According to AM05, HfWTi2C4 [R3m, no. 160] (on the lattice of TaWTi2C4) has an electronic density of states near the Fermi level (within about 0.2 eV) of 0.258 states/eV per atom.
According to SG4, PdPtNiSi3 [R3m] has an electronic density of states near the Fermi level (within about 0.2 eV) of 0.353 states/eV per atom.
According to SCAN+rVV10, HfZn2Ge [P4/mmm, no. 123] has an electronic density of states near the Fermi level (within about 0.2 eV) of 0.314 states/eV per atom and a ⟨vF⟩ of 8.095 10⁵ m/s.
At the WC level, Ag3Si [Cmmm] shows an electronic density of states near the Fermi level (within about 0.2 eV) of 0.327 states/eV per atom.
At the r²SCAN+rVV10 level, Ni5SbTe2 [I4/mmm, no. 139] shows an electronic density of states near the Fermi level (within about 0.2 eV) of 0.653 states/eV per atom.
At the HISS level, Ir5Tl [Cmmm, no. 65] shows an electronic density of states near the Fermi level (within about 0.2 eV) of 0.566 states/eV per atom.
According to HSEsol+SOC, TiVCN [P4mm, no. 99] has an electronic density of states near the Fermi level (within about 0.2 eV) of 0.330 states/eV per atom.
At the r²SCAN level, Al3Sc2Au2Zn [P-4m2, no. 115] shows an electronic density of states near the Fermi level (within about 0.2 eV) of 0.352 states/eV per atom.
According to PBEsol, CdMoF6 [R-3, no. 148] (on the lattice of ZnMoF6) has an electronic density of states near the Fermi level (within about 0.2 eV) of 0.893 states/eV per atom, a spin polarization ratio near the Fermi energy of 100 % and a largest on-site spin moment of 1.224 μ_B.
When TiAu (Pmma) is measured, the ordered moment is 0.15 μB (for Ti, at 2 K, by neutron diffraction, on a polycrystal). At the AM05 level, B19 TiAu [Pmma, no. 51] (+1% biaxial strain in the (001) plane) shows an electronic density of states near the Fermi level (within about 0.2 eV) of 1.131 states/eV per atom, a ⟨vF⟩ of 2.827 10⁵ m/s, a spin polarization ratio near the Fermi energy of 10.88 %, a largest on-site spin moment of 0.401 μ_B, an elastic strain energy of 2.719 meV per atom and an avg. in-plane stress (+ = tension) of 2.390 GPa.
According to LDA, HfW2S6 [P-31m, no. 162] has an electronic density of states near the Fermi level (within about 0.2 eV) of 0.455 states/eV per atom.
At the HSE06 level, Ti2RhPtGa2 [P-6m2, no. 187] (+1.6% biaxial strain in the (0001) plane) shows an electronic density of states near the Fermi level (within about 0.2 eV) of 0.327 states/eV per atom, an elastic strain energy of 8.212 meV per atom and an avg. in-plane stress (+ = tension) of 5.817 GPa.
According to PBEsol, TaWSi2As2 [P4mm] has an electronic density of states near the Fermi level (within about 0.2 eV) of 0.300 states/eV per atom, a shear modulus (VRH average) of 115.4 GPa, an E_VRH of 286.2 GPa, an elastic constant C11 of 289.3 GPa, an elastic constant C12 of 141.7 GPa and an elastic constant C13 of 106.7 GPa.
According to vdW-DF3-opt1, Ca2La4CoNi3 [Cm, no. 8] has an electronic density of states near the Fermi level (within about 0.2 eV) of 0.875 states/eV per atom.
According to SOGGA, RbHg4P2Bi [R-3m, no. 166] has an electronic density of states near the Fermi level (within about 0.2 eV) of 0.185 states/eV per atom.
At the r²SCAN level, TiIrCu [Cmcm, no. 63] (on the lattice of TiCoCu) shows an electronic density of states near the Fermi level (within about 0.2 eV) of 0.449 states/eV per atom.
According to PBEsol, Hf2As2Se [P-3m1] has an electronic density of states near the Fermi level (within about 0.2 eV) of 0.228 states/eV per atom.
According to PBEsol, BaRh2GeAs [I4mm, no. 107] (+3% biaxial strain in the (001) plane) has an electronic density of states near the Fermi level (within about 0.2 eV) of 0.628 states/eV per atom, an elastic strain energy of 17.30 meV per atom and an avg. in-plane stress (+ = tension) of 3.910 GPa.
At the MS1 level, CoInSb [F-43m, no. 216] shows an electronic density of states near the Fermi level (within about 0.2 eV) of 0.620 states/eV per atom and a ⟨vF⟩ of 5.174 10⁵ m/s.
At the HISS level, AuCu6Ge [P-6m2] shows an electronic density of states near the Fermi level (within about 0.2 eV) of 0.223 states/eV per atom.
According to HSE06, NbTaAl [Imma, no. 74] has an electronic density of states near the Fermi level (within about 0.2 eV) of 0.505 states/eV per atom.
According to r²SCAN, RuCoAl [Cmcm] (+1.6% biaxial strain in the (001) plane) has an electronic density of states near the Fermi level (within about 0.2 eV) of 0.602 states/eV per atom, a spin polarization ratio near the Fermi energy of -43.84 %, a largest on-site spin moment of 2.136 μ_B, an elastic strain energy of 7.214 meV per atom and an avg. in-plane stress (+ = tension) of 5.604 GPa.
At the PBEsol level, TiWVC3 [P3m1, no. 156] (-1% biaxial strain in the (10-10) plane) shows an electronic density of states near the Fermi level (within about 0.2 eV) of 0.454 states/eV per atom, an elastic strain energy of 4.098 meV per atom and an avg. in-plane stress (+ = tension) of -6.886 GPa.
According to r²SCAN, HfNbO4 [I-4m2, no. 119] (at 4 GPa) has an electronic density of states near the Fermi level (within about 0.2 eV) of 0.786 states/eV per atom, an isotropically averaged Drude plasma energy of 2.108 eV, an ωp (basal plane) of 2.545 eV, a Drude ħω_p (c-axis component) of 0.617 eV, a direction-averaged resistivity scaling figure of merit (ρ0λ) of 18.96 10⁻¹⁶ Ω m² and an in-plane ρ0 × λ (⊥ c) of 13.26 10⁻¹⁶ Ω m².